Simulation summary

Al2 Fe1 Mn1 (space group I4/mmm, no. 139); r²SCAN; largest atomic moment 3.24 μB; magnetisation 0.00 T; size of the spin polarisation at Fermi level 0.0 %; lead of parallel spins over the best other order -29.4 meV per magnetic atom; vs experiment: Al2 Fe1 Mn1 (alloy, Pm-3m): saturation moment per atom 0.44 μB (2 K, SQUID)
Mn2 Sb1 Te1 Tl1 (space group I4mm, no. 107); r²SCAN; largest atomic moment 4.17 μB; magnetisation 0.00 T; lead of parallel spins over the best other order -336 meV per magnetic atom
Co2 K2 O5 (space group R32, no. 155); r2SCAN+U; largest atomic moment 2.79 μB; magnetisation 0.00 T; lead of parallel spins over the best other order -439.9 meV per magnetic atom
F18 Na3 Ni4 (space group R3, no. 146); r2SCAN+U (remark: the magnetic order is undecided); largest atomic moment 2.20 μB; magnetisation 0.11 T; lead of parallel spins over the best other order 0.0 meV per magnetic atom
U3Si2C2 (space group I4/mmm); r²SCAN (remark: the magnetic order is undecided); largest atomic moment 1.86 μB; magnetisation 0.67 T; size of the spin polarisation at Fermi level 47 %; lead of parallel spins over the best other order 0.0 meV per magnetic atom
MnF4 (manganese(IV) fluoride) (space group Cmce, no. 64); r2SCAN+rVV10; largest atomic moment 2.28 μB; magnetisation 0.00 T; lead of parallel spins over the best other order -10.5 meV per magnetic atom
B1 H1 Ta4 W3 (space group Amm2, no. 38); r²SCAN; largest atomic moment 0.05 μB; magnetisation 0.03 T; size of the spin polarisation at Fermi level 5 %
CuMg2NiO4 (space group P2/m); r2SCAN+U; largest atomic moment 1.69 μB; magnetisation 0.00 T; lead of parallel spins over the best other order -3 meV per magnetic atom